When cubic ordered AlSb0.75As0.25 (No. 215) is calculated with r²SCAN, the atomic volume is 27.8 Å³ per atom.
As measured, NbSi2 (P6422) has a volume of 14.60 Å³/atom (diffraction). We ran PBEsol on hexagonal NbSi2 and found that its atomic volume is 14.4 Å³ per atom.